Computed values

r2SCAN meta-GGA predicts that Ta$_3$Si (Pnma, orthorhombic) has an enthalpy of formation of -0.39 eV/atom. In experiments on Ta3Si (P42/n), the formation enthalpy is -0.399 eV/atom (298 K).

HSE06 hybrid DFT predicts that Si$_9$N$_{11}$ (P6/m, hexagonal) has a computed electronic band gap of 3.54 eV.

HSE06 hybrid DFT predicts that ordered In$_{0.5}$Al$_{0.5}$As (Pna2$_1$, orthorhombic) has a computed direct gap E$_g$^dir of 1.61 eV and a computed band-gap energy (incl. SOC) of 1.50 eV.

r2SCAN meta-GGA predicts that a dilute Cu impurity in ScTi$_5$N$_6$ (C2/m, monoclinic) has a solution energy of Cu of 1.61 eV, a solution enthalpy ΔH$_{sol}$ of Cu at the solid solubility limit of 1.61 eV, a ΔV$_{rel}$(Cu) of -2.4 Å3 and a heat of solution at saturation minus that from the element of 0.00 eV.

r2SCAN meta-GGA predicts that the ScAg$_3$Hg$_2$(1 0 2) surface (P4/mmm, tetragonal) has an E$_{surf}$ of 0.91 J m⁻².

r2SCAN meta-GGA predicts that Ba6La3Cu6Ta3O25 (Cmmm) has a magnetization M of 0.00 μ_B/atom.

r2SCAN meta-GGA gives Fe$_2$BeAl$_3$ (Fd-3m, cubic) a maximum local magnetic moment of 2.12 μB, a magnetic polarization J of 0.00 T, a magnitude of the spin polarisation P at the Fermi energy of 0.00 % and an energy advantage of parallel spin alignment over the best alternative arrangement of -75 meV per magnetic atom.

r2SCAN meta-GGA gives NaNb$_2$O$_5$ (Cmcm, orthorhombic) (remark: with most of the surface rearranged) a mean surface energy of the equilibrium morphology of 0.78 J m⁻², a percentage of total facet area from the dominant form in the equilibrium morphology of 23 %, an equilibrium crystal shape (ECS) flatness of 1.25, a particle elongation (Gibbs–Wulff construction) of 1.02, a sphericity of the Wulff shape of 0.94 and a formation energy of a 5 nm nanoparticle of -2.612 eV/atom.

r²SCAN+rVV10 predicts that K$_2$ScTe$_2$ (P-3m1, trigonal) has an enthalpy of formation of -1.17 eV/atom.

r²SCAN with spin-orbit coupling, ΔSCF scaled to measurement predicts that LiLa$_2$YTa$_2$O$_8$F$_4$ (P-1, triclinic) has a position of the A absorption band of Bi³⁺ of 4.84 eV.

r²SCAN+rVV10 predicts that Li$_3$BiO$_3$ (R-3, rhombohedral) has a volumetric mass density of 5.08 g/cc, a decomposition energy (negative if stable) of 64 meV atom⁻¹ and a cohesive energy (E$_{coh}$) of 4.03 eV/atom.

r²SCAN+U predicts that the Ni$_8$Cr$_2$O$_{11}$(0001) surface (P-3, trigonal) has a valence band maximum below the vacuum level of 4.83 eV.

r2SCAN meta-GGA predicts that Mg$_3$Ga$_9$As$_{11}$ (R3m, rhombohedral) has a volumetric mass density of 4.79 g/cc, a decomposition energy (negative if stable) of 46 meV atom⁻¹ and a cohesive energy (E$_{coh}$) of 3.19 eV/atom.

r2SCAN meta-GGA predicts that the KSc$_2$Os(0 0 1) surface (P4/nmm, tetragonal) has an E$_{surf}$ of 0.10 J m⁻².

r2SCAN meta-GGA predicts that SrZnO2 (P3121) has a computed electronic band gap of 2.74 eV. In the lab, SrZnO2 (Pnma) shows a band gap of 3.95 eV (nanostructure, optical absorption edge).

DFT (PBEsol) gives Sc$_4$O$_4$N (R-3m, rhombohedral) an atomic volume of 11.0 A^3/atom.

r²SCAN+rVV10 gives Sn$_3$Sb$_4$ (R-3m, rhombohedral) an enthalpy of formation of 0.00 eV/atom.

r2SCAN meta-GGA gives La$_3$MnSi$_5$ (P-62m, hexagonal) a volumetric mass density of 5.16 g/cc, a decomposition energy (negative if stable) of 14 meV atom⁻¹, a cohesive energy (E$_{coh}$) of 4.97 eV/atom and a N(E$_F$) of 0.40 per eV per atom.

HSEsol gives Ag$_{15}$Cd$_8$InSi$_8$Se$_{24}$S$_8$ (P1, triclinic) a computed electronic band gap of 1.21 eV.

r2SCAN meta-GGA gives ZrN$_2$ (I4/mcm, tetragonal) a magnetization M of 0.00 μ_B/atom.

HSE06 hybrid DFT predicts that GaRh$_{12}$Sb$_{11}$Se$_{12}$ (P3, trigonal) has a computed electronic band gap of 0.00 eV.

r2SCAN meta-GGA gives Zr$_7$PtB$_8$N$_2$ (P-6m2, hexagonal) (rich: N) a surface energy of the easiest face's energetically favored termination at the upper limit of the N chemical potential of 1.86 J m⁻² and a work function Φ for the most stable facet and termination at the N-rich limit of 3.93 eV.

r2SCAN meta-GGA predicts that BaPdS (Cmcm, orthorhombic) has an enthalpy of formation of -1.44 eV/atom.

r2SCAN meta-GGA gives K$_2$Sc$_3$Zr$_6$O$_4$N$_8$ (Cm, monoclinic) an atomic volume of 13.7 A^3/atom.